Calculated properties

* TiNi$_{9}$Si$_{2}$ [P4/mmm]: r²SCAN volume per atom 10.7 Å³ per atom
* Ba4ZnScRuMoO12 [Pmmn]: r²SCAN+U+rVV10 volume per atom 13.3 Å³ per atom
* Mn$_{2}$IrO$_{6}$ [Pbcn]: r²SCAN+U volume per atom 9.7 Å³ per atom
* ZnAl$_{3}$O$_{5}$ [P2$_{1}$/m], spin-paired calculation: r²SCAN volume per atom 10.9 Å³ per atom
* BaCaSb$_{2}$Te$_{5}$ [Cmcm], spin-paired calculation: r²SCAN volume per atom 35.4 Å³ per atom
* NiIn$_{2}$Sb$_{3}$ [C2/c]: r²SCAN+rVV10 volume per atom 24.5 Å³ per atom
* Pd$_{2}$HfO$_{6}$ [Pmn2$_{1}$]: r²SCAN volume per atom 11.6 Å³ per atom
* Ag$_{6}$Au$_{2}$Te$_{3}$S [R32]: r²SCAN+rVV10 volume per atom 22.2 Å³ per atom
* ZnSiO$_{2}$ [P-6m2]: r²SCAN volume per atom 15.3 Å³ per atom
* VSe [P63/mmc]: r²SCAN+rVV10 volume per atom 18.1 Å³ per atom; vs measured: volume = 16.59 Å³/atom (diffraction)
* CsCoFeO4 [Pna21]: HSE06 volume per atom 18.5 Å³ per atom
* alpha-quartz-type FePO4 [P3121]: r²SCAN+U volume per atom 13.8 Å³ per atom; vs measured: volume = 13.94 Å³/atom (diffraction)
* Zr$_{2}$W$_{3}$B$_{3}$ [P2$_{1}$/m]: r²SCAN volume per atom 13.1 Å³ per atom
* La$_{4}$H$_{7}$ [P-43m]: r²SCAN volume per atom 16.5 Å³ per atom
* Sn$_{8}$W$_{8}$Se$_{41}$ [P1], spin-paired calculation: r²SCAN+rVV10 volume per atom 24.6 Å³ per atom
* Na$_{4}$MgWO$_{6}$ [C2/m]: r²SCAN+rVV10 volume per atom 11.0 Å³ per atom
* Ni$_{4}$GeSi$_{3}$ [Pm]: r²SCAN volume per atom 12.2 Å³ per atom
* Ge$_{5}$Se$_{4}$S [Cmc2$_{1}$]: r²SCAN+rVV10 volume per atom 23.3 Å³ per atom
* NbCrSn$_{4}$ [F222]: r²SCAN volume per atom 21.9 Å³ per atom
* MgGe$_{2}$Se$_{5}$ [C2]: r²SCAN+rVV10 volume per atom 24.7 Å³ per atom
* AlSi$_{3}$N$_{5}$ [P2$_{1}$/c]: r²SCAN volume per atom 10.7 Å³ per atom
* Co$_{2}$Zr$_{2}$TaN$_{5}$ [P1]: r²SCAN volume per atom 11.7 Å³ per atom
* Cu2Ni4Se5 [P63/mmc]: r²SCAN+rVV10 volume per atom 15.9 Å³ per atom
* Pd$_{3}$Si$_{2}$S$_{6}$ [R-3m]: rev-vdW-DF2 volume per atom 26.9 Å³ per atom
* La2Ag2MgSe5 [C2/m]: r²SCAN+rVV10 volume per atom 24.3 Å³ per atom
* vanadium diantimonide [I4/mcm], spin-paired calculation: r²SCAN volume per atom 20.1 Å³ per atom; vs measured: VSb2 (I4/mcm): volume = 20.18 Å³/atom (293 K, diffraction)
* Cs$_{4}$Sn$_{2}$Ge$_{7}$ [Fmm2]: HSE06 volume per atom 39.4 Å³ per atom
* GeTaO4 [C2/m]: r²SCAN volume per atom 15.0 Å³ per atom
* NaMgTiTaO6 [P21]: PBEsol volume per atom 10.6 Å³ per atom
* Ni(BF$_{4}$)F$_{2}$ [P-1]: r²SCAN+U volume per atom 11.7 Å³ per atom
* La$_{2}$CuFeO$_{6}$ [R-3]: r²SCAN+U volume per atom 11.8 Å³ per atom
* NaTlRhMo$_{2}$O$_{3}$(PO$_{4}$)$_{3}$ [Pmn2$_{1}$]: r²SCAN+U volume per atom 13.2 Å³ per atom